[HSE06] Cr1 I6 Li1 Rb2 (P-3m1), -1.5% equibiaxial strain in (0001): maximum site-projected spin moment = 3.157 μB
[r2SCAN] Mn2 O3 (R-3c) (remark: doubtful: this method may have relaxed the cell to another structure than the given one): maximum site-projected spin moment = 4.331 μB [experimental value: Mn2 O3 (Pbca): ordered moment 3.3 μB (for Mn, 2 K, neutron powder diffraction)]
[PBEsol] C1 Cd1 Cr2 (Cm), moments aligned ↑↑↓ (remark: doubtful): maximum site-projected spin moment = 0.108 μB
[PBEsol+U] F6 Tl1 U1 (R-3): maximum site-projected spin moment = 1.092 μB
[AM05] Cu2 Mn1 O6 Se1 (R3), at the lattice parameters of MnCu2TeO6: maximum site-projected spin moment = 2.174 μB
[WC] Cu1 Fe1 O2 (P6_3/mmc), uudd state: maximum site-projected spin moment = 1.032 μB, total energy with respect to the ferromagnetically initialised state = 3.799 meV per Fe atom [experimental value: Cu1 Fe1 O2 (delafosite, R-3m): ordered moment 4.4 μB (for Fe)]
[r²SCAN+rVV10] NiC2N2SeS (Cm), spins parallel: maximum site-projected spin moment = 1.436 μB
[HSE06] Mo1 O5 P1 (C2/c): maximum site-projected spin moment = 0.877 μB
[PBEsol] HoSb2O4Cl (P4/mmm): maximum site-projected spin moment = 3.846 μB
[PBE+U] Cu1 Ni1 O7 V2 (C2): maximum site-projected spin moment = 1.790 μB
[r²SCAN+rVV10] Co1 F6 Fe1 (R-3): maximum site-projected spin moment = 4.075 μB
[HSE06] CrHfF6 (I4/mmm), spins alternating (101) planes: maximum site-projected spin moment = 3.760 μB
[HSE06] Mg1 Mn1 Se2 (P-4m2), at a pressure of 6 GPa: maximum site-projected spin moment = 4.442 μB
[MS-PBEl] Cr2 La3 N6 (I4/mmm), ferromagnetic (100) planes stacked antiferromagnetically (remark: doubtful: a label or description may not fit the structure that was computed): maximum site-projected spin moment = 1.495 μB
[DD-RSH-CAM] Bi1 Cr1 I6 (C2): maximum site-projected spin moment = 3.345 μB
[r2SCAN] F6 Mn1 Na2 (P-31m), ferromagnetic (11-20) planes stacked antiferromagnetically: maximum site-projected spin moment = 2.575 μB, energy relative to the FM-initialized state = -0.12 meV per Mn atom
[r2SCAN] Fe1 H3 Na1 (P6_3/mmc), ↑↓↑↓ spin order (remark: doubtful: the result may have an error that comes from the set-up or the analysis): maximum site-projected spin moment = 0.018 μB
[optB88-vdW] NiMn2TiO6 (R3): maximum site-projected spin moment = 3.906 μB
[r2SCAN] Ir1 Mg2 Pt9 (P4/mmm) (remark: doubtful): maximum site-projected spin moment = 0.899 μB
[PBEsol] U3ReO12 (Im-3m), +2.25% biaxial strain in the (110) plane: maximum site-projected spin moment = 0.123 μB, E_strained − E_unstrained = 10.66 meV per atom, direction-averaged in-plane stress σip (positive for tension) = 4.327 GPa
[AM05] spinel Ni2GeO4: maximum site-projected spin moment = 1.538 μB [experimental value: ordered moment 2.2 μB (cubic, for Ni, 4.2 K)]
[r²SCANh] Cl6 Cr1 Rb1 V1 (P-31c), +1% equibiaxial strain in (0001): maximum site-projected spin moment = 3.049 μB
[r2SCAN] Ge4 Mn1 Se5 (Immm): maximum site-projected spin moment = 4.422 μB
[r²SCAN+rVV10] Co1 Mn3 (P4/nmm) (remark: doubtful): maximum site-projected spin moment = 2.579 μB